monoclinic PdSe$_{2}$, (110) facet, half a plane of Pd termination above Se | DFT (r2SCAN) | surface energy: 0.65 J/m²
cubic CdTe, substitutional Y on the Cd site, in the growth that favours it most | r²SCAN+rVV10 with HSE06 band edges | formation energy with Fermi level at valence band top (charge +1): 0.00 eV | formation energy with Fermi level at valence band top (charge 0): 1.56 eV
hawleyite (CdS), W at an interstitial site | hybrid DFT (HSE06) (remark: further charges may be stable) | emission width at 300 K (electron capture at charge +4): 0.35 eV
BN in #216, substitutional S on the N site complexed with substitutional S on the N site | hybrid DFT (HSE06) | binding energy (positive if they attract) (Fermi level at the valence band's top): -0.73 eV | binding energy (positive if they attract) (Fermi level at mid-gap): -0.73 eV | binding energy (positive if they attract) (Fermi level at the conduction band's bottom): 0.57 eV | binding energy (positive if they attract) (between neutral defects): 0.57 eV
HoP in #225 | DFT (r2SCAN) | volume: 22.4 Å³ per atom; vs experiment: volume 22.26 Å³/atom (diffraction)
Lu$_{2}$O$_{7}$Sn$_{2}$ in #227, Lu vacancy | r²SCAN with HSE06 band edges | zero phonon line (electron capture at charge -2): 3.09 eV | relaxation energy (electron capture at charge -2): 1.18 eV | mean phonon energy (electron capture at charge -2): 49 meV | lower bound on the Huang Rhys factor (electron capture at charge -2): 23.9 | classical barrier to nonradiative capture (electron capture at charge -2): 0.78 eV | emission peak if radiative (electron capture at charge -2): 1.92 eV
rhombohedral perovskite GaLaO$_{3}$, substitutional F on the O site | hybrid DFT (HSE06) | transition level above valence band (+1/-1): 5.24 eV | transition level below conduction band (+1/-1): 0.23 eV
BiCa$_{2}$O$_{6}$V in #36, substitutional Sn on the Bi site | DD-RSH-CAM | transition level above valence band (+1/0): 2.95 eV | transition level below conduction band (+1/0): 2.53 eV | transition level above valence band (0/-1): 3.06 eV | transition level below conduction band (0/-1): 2.42 eV
Al$_{2}$CaO$_{4}$ in #11, substitutional La on the Ca site, in the growth that favours it most | r²SCAN with HSE06 band edges (remark: further charges may be stable) | formation energy with Fermi level at valence band top (charge +1): -3.40 eV
FePd$_{2}$Se$_{2}$ in #72, isolated Ni solute atom | DFT (r2SCAN) (remark: it replaces Fe) | heat of solution at saturation: -0.15 eV | change of volume: -3.5 Å³ per solute atom | solute moment: 0.2 μB
Ag$_{3}$PS$_{4}$ in #31, substitutional Br on the S site, site 4b at 0.22 0.66 0.57 | r²SCAN with HSE06 band edges | transition level above valence band (+1/-1): 1.12 eV | transition level below conduction band (+1/-1): 1.12 eV
Al$_{2}$O$_{9}$Y$_{4}$ in #14, substitutional Si on the Al site, site 4e at 0.46 0.17 0.12, in the growth that favours it most | r²SCAN with HSE06 band edges (remark: further charges may be stable) | formation energy with Fermi level in mid gap: -1.37 eV